formula  space group  case  method  result  expt.
Y2GaRuO6  P21/c  double counting: following, bands: r2scan, kelvin: 600, wavelength: 633  r2SCAN+DMFT at 600 K with a U on the anions, paramagnetic, at long wavelengths  long-wavelength refractive index from DMFT 2.00  -
Ba2InUS6  P21/c, #14  -  r2SCANh  computed bandgap 2.04 eV  -
WSe2  P63/mmc  -  an independent-particle absorption spectrum (r2SCAN, shifted to HSE06's gap)  computed offset of the absorption edge above Eg 0.92 eV; Δn(589 nm) 1.129; index of refraction at 589 nm 4.30  size of the birefringence 1.34 (layered, uniaxial, at 1550 nm, optically negative, spectroscopic ellipsometry), refractive index 4.5
cadmoselite (cadmium(II) selenide)  -  -  HSEsol  magnetic moment 0.00 Bohr magnetons per atom  -
NaAgCu2O4  C2/m, #12  -  r2SCAN+U  magnetic moment 0.00 Bohr magnetons per atom  -
Rh3Bi2  R-3m  (01-12) surface  r2SCAN meta-GGA  vacuum work function 4.30 eV  -
Ag3Zn2In  P-3m1, #164  -  r2SCAN, from the Fermi surface  average unscreened plasma frequency 7.59 eV  -
ScPtSi  Pnma, #62  -  isotropic Eliashberg theory in r2SCAN  isotropic Eliashberg Tc 0.3 K  -
NdZn3Pb  I4mm  -  r2SCAN meta-GGA  heat of formation -0.36 eV per atom  -
LiBiS2  Fd-3m, #227  (100) surface plane  r2SCAN meta-GGA  valence band maximum below the vacuum level 5.07 eV  -
TaRu3C  Pm-3m, #221  -  revTPSS  magnetic moment 0.00 Bohr magnetons per atom  -
CdGa4ON4  R3m, #160  -  r2SCANh  atomic volume 11.8 Å³/atom  -
Pb4AsP3  P-3, #147  temperature: 300  Boltzmann equation in r2SCAN+rVV10  orientation-averaged phonon thermal conductivity at 300 K from r²SCAN Boltzmann transport calculations 1.12 W/m·K; lattice contribution to the thermal conductivity along the least conducting axis at 300 K, calculated by solving the BTE with the r²SCAN functional 0.63 W/m·K; ratio of κL in the most conductive direction to that in the least conductive at 300 K (Boltzmann transport, r²SCAN) 2.18; r2SCAN BTE mode-averaged phonon linewidth normalized by frequency at 300 K 1.87 %; fractional contribution of intermode tunnelling to κph at T = 300 K from the phonon Boltzmann equation in r2SCAN 5.25 %  -
Na4GaAlTa2O10  Pmc21, #26  -  at 0 K, r2SCAN  largest component of the clamped Pockels tensor 40.92 pm/V; clamped n³r along the optimal direction 295.5 pm/V; highest ratio of constant-strain n³r to relative permittivity along the field 4.72 pm/V  -
V3B8  Fmmm  -  r2SCAN meta-GGA  atomic volume 8.2 Å³/atom  -
GaAsS3  Cmc21, #36  -  DD-r2SCANH with spin-orbit coupling  computed bandgap 2.07 eV  -